[PBEsol Born-Oppenheimer dynamics with relativistic knock-on kinematics] recoiling cadmium atom in −2%-strained GaN: incident-electron energy threshold for knock-on damage = 597 keV
[r²SCAN+rVV10] trigonal Nb2CSe2 [P3m1]: interlayer sliding barrier = 2.17 meV/Å²
[HSE06 hybrid DFT] wurtzite boron phosphide: calculated Eg (direct) = 3.62 eV [lab value: BP (F-43m): smallest direct gap = 4.25 eV (film, photo- and electroreflectance)]
[our DFT code (r²SCAN)] Cd-doped InSe (10^17.45 cm⁻³) grown at 650 °C with an anion share of 1 (remark: in holes, at the solubility limit): log10 of the doping limit in cm⁻³ = 17.44
[r2SCAN meta-GGA] PbHfO3 [Pna21]: V/N = 14.1 A^3/atom [lab value: PbHfO3 (Pbam): volume = 14.12 Å³/atom (diffraction)]
[HSE06 with charged-cell correction] Nb-doped MoS2 (10^20.55 cm⁻³) grown at 1100 °C with an anion share of 0.8: acceptor level EA = 0.167 eV
[r2SCAN meta-GGA] hexagonal ZnPdSm [P-62m] (remark: 4f moments left out): net magnetic moment μ = 0.00 μ_B/atom
[HSE06 with charge correction, with the valence edge from PBE+U shifted to HSE06] Li–O pair in the 4 nm Ga18In18N36 layer: Et − Ev = 0.7149 eV
[r²SCAN+rVV10] hexagonal CuBaSb [P63/mmc]: D_calc = 6.22 g/cm^3, formation energy with respect to competing phases = -22 meV per atom, cohesion energy = 3.89 eV/atom
[DFT (PBE)] tetragonal Ir4LiRbB4 [P4/mmm], (001) surface, another cut: surface energy = 0.66 J/m²
[HSE06 hybrid DFT] K2PdF4 [C2/m]: calculated Eg (direct) = 4.46 eV
[r2SCAN meta-GGA] LiZnAlF6 [Cmmm]: net magnetic moment μ = 0.00 μ_B/atom
[r²SCAN+rVV10] tetragonal ThGeSe [P4/nmm], (001) surface: surface energy = 0.57 J/m²
[r2SCAN meta-GGA] cubic Cu2LuLa [Fm-3m], (331) surface: surface energy = 1.10 J/m²
[VASP (PBEsol)] Mg-doped GaAs (10^17.4 cm⁻³) grown at 600 °C with an anion share of 0.5 (remark: an upper limit): log₁₀(compensating charge density/cm⁻³) = 12
[r²SCAN+rVV10] Sb2Se3 [P21/c]: D_calc = 5.57 g/cm^3, formation energy with respect to competing phases = 25 meV per atom, cohesion energy = 3.00 eV/atom [lab value: Sb2Se3 (Pnma): cohesive energy = 2.82 eV per atom (heats of formation); Sb2Se3 (orthorhombic, Pnma): density = 5.8 g/cm³]
[VASP (PBEsol with hybrid band edges)] Ta-doped WSe2 (10^19.3 cm⁻³) grown at 600 °C with an anion share of 0.5: log10 hole carrier concentration (cm-3) = 18.30, acceptor level EA = 0.158 eV, decimal logarithm of the solubility in atoms per cubic centimetre = 20.40, dopant chemical potential relative to saturation = -0.441 eV
[r²SCAN+rVV10] Hg3O2F2 [I213]: net magnetic moment μ = 0.00 μ_B/atom
[r²SCAN+rVV10] cubic HgLu2S4 [Fd-3m], (311) surface: surface energy = 0.83 J/m²
[r2SCAN meta-GGA] K2BeO2 [P21/c]: D_calc = 2.49 g/cm^3, formation energy with respect to competing phases = 1 meV per atom, cohesion energy = 4.24 eV/atom
[HSE06 defect energies in mass action] Al-doped 4H-SiC (N_Al = 10^19.9 cm⁻³, T_growth = 2000 °C, anion share = 1): log10 hole carrier concentration (cm-3) = 18.78, log₁₀(compensating charge density/cm⁻³) = 16.55, dopant chemical potential relative to saturation = -0.148 eV
[DFT (PBE)] orthorhombic BiBa2Sb2 [Immm], (011) surface: surface energy = 0.32 J/m²
[r2SCAN meta-GGA] NiAuSb2 [P-3m1]: D_calc = 10.18 g/cm^3, formation energy with respect to competing phases = 12 meV per atom, cohesion energy = 3.43 eV/atom, DOS at the Fermi level = 0.40 per eV per atom
[r2SCAN meta-GGA] Ca2GeB2O7 [P-421m]: calculated Eg (direct) = 5.40 eV